DFT results

Task: estimate the r2SCAN meta-GGA result for ZnMn$_{2}$C [P6$_{3}$/mmc].
Answer: mass density 6.79 g/cc, signed distance to the hull of all other phases (positive above) 23 meV per atom, cohesive energy E$_{c}$ 3.96 eV per atom and electronic DOS g(E$_{F}$) 0.35 per eV per atom

Task: estimate the r²SCAN+rVV10 result for InTlCs$_{2}$I$_{6}$ [Fm$\bar{3}$m].
Answer: heat of formation -1.10 eV per atom

Q: What does r2SCAN meta-GGA give for Ca5Sn3O [I4/mcm] (remark: the magnetic order is undecided)?
A: The magnetic moment is 0.05 μB/atom.

Q: What does r²SCAN+rVV10 give for Cs$_{2}$N$_{2}$O$_{5}$ [Ima2]?
A: The mass density is 3.75 g/cc, the signed distance to the hull of all other phases (positive above) is 15 meV per atom and the cohesive energy E$_{c}$ is 3.89 eV per atom.

Task: estimate the r2SCAN meta-GGA result for GdAlO3 perovskite [Pnma].
Answer: volume 10.4 Å3/atom
As measured, GdAlO3 (Pnma) has a volume of 10.38 Å³/atom (295 K, diffraction).

Q: What does r2SCAN meta-GGA give for V$_{2}$Hf$_{2}$C$_{3}$ [C2/m]?
A: The elongation of the crystal's equilibrium form is 1.06, the degree of flatness of the equilibrium particle shape is 1.03, the proportion of the equilibrium particle surface occupied by the dominant facet type is 64 %, the average surface energy γ$_{avg}$ of the Wulff particle is 2.229 J m-2, the formation energy of a 5 nm nanoparticle is -0.599 eV per atom and the Wulff shape sphericity Ψ is 0.84.

Task: estimate the HSE06 hybrid DFT result for ZnHg$_{2}$Te$_{3}$ [Cc].
Answer: magnetic moment 0.00 μB/atom

Task: estimate the r²SCAN+U+rVV10 result for FeNa$_{2}$Cl$_{4}$ [Pbam].
Answer: magnetic moment 0.00 μB/atom

Q: What does r2SCAN meta-GGA give for the B2 NiMn (110) surface [Pm$\bar{3}$m]?
A: The non-dissociative H$_{2}$O adsorption energy with the r2SCAN functional is -0.50 eV.

Q: What does r2SCAN meta-GGA give for the (110) surface of DyPdCu$_{4}$ [No. 216]?
A: The surface energy is 1.66 J m-2.

Q: What does r2SCAN meta-GGA give for PdTi$_{3}$O [I4/mcm] (remark: the magnetic order is undecided)?
A: The maximum local magnetic moment is 0.37 μB, the μ$_{0M}$ is 0.23 T, the magnitude of the spin polarization at the Fermi level is 19 % and the energy of the lowest non-ferromagnetic order relative to the ferromagnetic state is 4 meV per magnetic atom.

Q: What does r2SCAN meta-GGA give for In$_{2}$GeS [I$\bar{4}$2d]?
A: The mass density is 4.99 g/cc, the signed distance to the hull of all other phases (positive above) is 16 meV per atom and the cohesive energy E$_{c}$ is 3.25 eV per atom.